Computed values

FeScO3 (space group R32) | DFT (r2SCAN) (remark: not the ground state) | largest single-site spin moment (m_max) 3.923 μ_B [experiment: FeScO3 (R3c): ordered moment 3.71 μB (for Fe, roughly, at 5 K)]